First-principles data

tetragonal ordered CuIn₀.₅Ga₀.₅Te₂ in I-4, (1 0 1) facet / r2SCAN+rVV10 / surface energy: 0.53 J/m²
ScCu4Hg in F-43m / PBEsol / shear modulus: 62 GPa / Young's modulus: 161 GPa
RbAgNb4P2S20 in P1 / HSEsol / magnetic moment: 0.00 μB per atom
tetragonal CsYTe₄ in P4/nbm / r2SCAN+rVV10 / lattice thermal conductivity in its best direction at 300 K by the Boltzmann equation in r2SCAN: 1.45 W/(m K)
cubic Zr₄Zn₂O in Fd-3m / r2SCAN / shear modulus: 60 GPa / Young's modulus: 156 GPa
tetragonal ordered Mg₀.₂₅Cd₀.₂₅Zn₀.₅Te in I-4, temperature: 900, bands: hse06, carriers: holes, doping: 19 / strained cells' levels (r2SCAN, without spin-orbit coupling) / holes' deformation potential: 1.3 eV
orthorhombic Ba₂CoO₄ in Pnma / r2SCAN / largest atomic moment: 2.90 μB / magnetisation: 0.00 T / lead of parallel spins over the best other order: -19 meV per magnetic atom; vs lab value: Ba2CoO4 (monoclinic, P21/c): ordered moment 2.69 μB (single crystal, for Co, 5 K, single-crystal neutron diffraction)
corundum-type Mg₄Ta₂O₉, (10-11) facet / r2SCAN / surface energy: 1.36 J/m²
tetragonal ScPd₅Te in P4/mmm / r2SCAN / density: 9.58 g/cm³ / energy above competing phases: 17 meV/atom / cohesive energy: 4.47 eV/atom / states at Fermi level: 0.47 per eV per atom
LiLa2NbO6 in P21/c / HSE06 / formation energy: -3.16 eV per atom
monoclinic CsAgTe₃ in C2/c, (1 1 -1) facet / r2SCAN+rVV10 / surface energy: 0.29 J/m²
trigonal Mg₂ZnP₂ in P3m1 / ensemble Monte Carlo (on r2SCAN's valleys corrected by HSE06) (remark: with couplings borrowed from higher states) / fall of the electrons' velocity between the field of its maximum and twice that field: 20 % / maximum drift velocity of electrons: 1.193 10⁷ cm/s / field at which electrons reach 90% of their maximum velocity: 91 kV/cm / electron mobility along the field by Monte Carlo: 200 cm²/(V s) / field at the electrons' peak velocity: 140 kV/cm / mean energy of electrons at 100 kV/cm: 0.112 eV
HfTi6Sn4 in R-3m / r2SCAN (remark: the magnetic order is undecided) / magnetic moment: 0.00 μB per atom
monoclinic NaLa₂TaO₆ in P2₁/c / r2SCAN / volume: 13.9 Å³ per atom
cubic PbCr₄S₈ in F-43m / HSE06 / computed band gap: 0.00 eV
LiGe3SbSe5 in R3m / TASK / computed excess of the least direct gap over the band gap in TASK: 0.04 eV